DFT results

Heusler TiRu2Al (Fm-3m), (110) surface, 4.3 Å film; DFT (PBE); theoretical band gap 0.0 eV
CdZn2S2Se(11-20) surface (P3m1), 3.9 Å film; vdW-DF; ionization potential 6.2 eV
Au3Cu2BiIn2Sn (P3m1); DFT (PBE); density of states within about 0.4 eV of the Fermi level 0.359 states/eV per atom
HfTa2C3 (P-3m1); DFT (PBEsol); volume 11 Å³/atom
ZrTi3GaAl3 (Pm); r2SCAN meta-GGA; density of states within about 0.4 eV of the Fermi level 0.739 states/eV per atom; energy of mixing from Ti4GaAl3 and Zr4GaAl3 in the Pmmm structure 21.79 meV/atom
LaYO3(001) surface (C2/m), 11.4 Å film; HSE06 hybrid DFT; electron affinity 1.1 eV
layered Li2MnO3 (C2/m), neutral Mn-on-Li antisite (site 2 of 3), 36-atom cell; r2SCAN meta-GGA; net spin moment of the cell 4.013 μB; largest spin moment on one atom 3.840 μB
PtTe (R-3m); DFT (PBE); theoretical band gap 0.0 eV [measured: band gap = 0 eV (a metal, no gap)]
Ca3BN3 (P4/mmm), neutral Ca vacancy (6-fold site), 28-atom cell; r2SCAN meta-GGA; largest spin moment on one atom 0.354 μB
MgSiO3, (100) film, about 10 Å thick (on the ordered crystal's own axes), with Sn for the outermost Si; DFT (PBE); ionization potential 6.5 eV
Rb2CaHfSe4 (C2/m); DFT-LDA; electron effective mass 0.46 m_e
SrAu2O4 (I4_1/a), neutral gold vacancy, 28-atom cell; DFT (PBEsol); mean outward shift of the defect site's first shell of neighbours 0.178 Å; largest shift of a host atom 0.270 Å